First-principles data

## orthorhombic gallium aluminum nitride Ga3AlN4 [Pmn2_1], gap: G0W0, wavelength: 589, thickness: 500
r2SCAN with independent particles and G0W0's gap results
spread of the absorption onset energy E_onset between polarisations: 0.02 eV
α at λ = 589 nm: 0.00 per μm
maximum theoretical power conversion efficiency (PCE) of a solar absorber layer 500 nm thick: 0.0 %
high-frequency dielectric constant ε∞ in the independent-particle approximation: 4.53
Abbe coefficient: 34.5

## orthorhombic Ta2NiO4Se2 [Cmmm]
r2SCAN+rVV10 results
net spin moment: 0.00 μB per atom

## monoclinic Cs2RbFe2GaO6 [P2_1]
DFT (r2SCAN) results
site magnetic moment (max.): 3.57 Bohr magnetons
magnetization: 0.00 T
lowest energy among non-FM spin configurations, referenced to FM: -437 meV per magnetic atom

## orthorhombic bromine(I) fluoride [P2_12_12_1]
r2SCAN+rVV10 results
atomic volume: 21.9 Å³/atom

## ZrMo2O8 [C2/c], (22-1) surface
DFT (r2SCAN) results
remark: perhaps lowered by a distortion
surface energy γ: 0.64 J/m^2

## tetragonal Mn2HTeBr [I4mm]
r2SCAN+rVV10 results
calculated density: 4.91 g/cc
cohesive energy per atom: 3.13 eV per atom

## Ba2ZnZrS5 [Cmcm]
DFT (r2SCAN) results
enthalpy of formation: -1.87 eV per atom

## trigonal titanium iron arsenide TiFeAs2 [P-3m1]
DFT (r2SCAN) results
G: 65 GPa
modulus of elasticity in tension: 160 GPa

## rhombohedral Te3SeO12 [R-3]
r2SCAN+rVV10 results
calculated density: 6.27 g/cc
ΔE vs. competing phases: 82 meV atom⁻¹
cohesive energy per atom: 3.60 eV per atom

## cubic intermetallic Mg2CrAu [Fm-3m]
DFT (r2SCAN) results
enthalpy of formation: -0.21 eV per atom

## naphthalene (C10H8)
r2SCAN+rVV10 results
G: 6 GPa
modulus of elasticity in tension: 16 GPa

## triclinic strontium copper carbide SrCuC [P-1]
DFT (r2SCAN) results
net spin moment: 0.00 μB per atom

## MoMn [Fd-3m], (111) surface
DFT (r2SCAN) results
workfunction: 3.70 eV

## CuMg2NiO4 [Imma]
the RPA on the rivals' mixture (on r2SCAN's orbitals) results
energy above the mixture of competing phases (RPA): 59 meV atom⁻¹

## orthorhombic barium nickel arsenide Ba2NiAs2 [Ccce]
DFT (r2SCAN) results
site magnetic moment (max.): 0.18 Bohr magnetons
magnetization: 0.00 T
magnitude of the spin polarization at the Fermi level: 0.00 %
lowest energy among non-FM spin configurations, referenced to FM: -6 meV per magnetic atom

## ScInSb2 [P63/mmc]
r2SCAN+rVV10 results
atomic volume: 27.1 Å³/atom

## monoclinic copper gold titanium oxide Cu2Au2TiO4 [P2/m]
r2SCAN+U results
remark: the magnetic order is undecided
site magnetic moment (max.): 0.69 Bohr magnetons
magnetization: 0.00 T
magnitude of the spin polarization at the Fermi level: 0.00 %
lowest energy among non-FM spin configurations, referenced to FM: -4 meV per magnetic atom

## orthorhombic Zn4SiN4 [Cmcm]
DFT (r2SCAN) results
net spin moment: 0.00 μB per atom

## tetragonal ScZr2Nb2Mn4Fe4Al2 [I-4]
DFT (r2SCAN) results
calculated density: 6.57 g/cc
cohesive energy per atom: 4.64 eV per atom
N(EF): 0.873 per eV per atom

## LaNdAcMnPO3Te [R-3m]
hybrid DFT (HSE06) results
enthalpy of formation: -2.59 eV per atom

## monoclinic gallium oxide Ga4O3 [P2_1/c]
r2SCAN+rVV10 results
net spin moment: 0.00 μB per atom

## tetragonal intermetallic FeCoAl4 [P4/mmm], NM calculation
DFT (r2SCAN) results
enthalpy of formation: -0.30 eV per atom

## hexagonal intermetallic VCrAl4 [P6_422], NM calculation
DFT (r2SCAN) results
calculated density: 4.08 g/cc
cohesive energy per atom: 3.73 eV per atom
N(EF): 1.044 per eV per atom

## orthorhombic cobalt zinc boride CoZnB [Pnma]
DFT (r2SCAN) results
net spin moment: 0.00 μB per atom

## orthorhombic strontium copper zinc fluoride SrCuZnF7 [Imma]
DFT (r2SCAN) results
site magnetic moment (max.): 1.19 Bohr magnetons
magnetization: 0.00 T
lowest energy among non-FM spin configurations, referenced to FM: -9 meV per magnetic atom

## tetragonal bismuth cuprate [I4/mmm]
hybrid DFT (HSE06) results
atomic volume: 13.6 Å³/atom
experiment: Bi2CuO4 (P4/ncc): volume 14.96 Å³/atom (2 K, diffraction)

## GeTeSe [F-43m]
r2SCAN+rVV10 results
calculated density: 6.11 g/cc
ΔE vs. competing phases: 141 meV atom⁻¹
cohesive energy per atom: 3.12 eV per atom
N(EF): 0.55 per eV per atom
experiment: GeTeSe (α): density 5.6 g/cm³

## LuNi7O12 [Im-3]
DFT (r2SCAN) results
atomic volume: 9.1 Å³/atom

## rhombohedral SrMn(CO3)2 [R-3c]
r2SCAN+U results
atomic volume: 12.2 Å³/atom

## orthorhombic dicalcium stannate [Cmmm], NM calculation
DFT (r2SCAN) results
calculated density: 4.15 g/cc
cohesive energy per atom: 5.34 eV per atom

## trigonal aluminum titanium sulfide Al2TiS4 [P-3m1]
r2SCAN+rVV10 results
atomic volume: 20.1 Å³/atom

## orthorhombic nickel tin oxide Ni3SnO5 [Pca2_1]
r2SCAN+U+rVV10 results
net spin moment: 0.00 μB per atom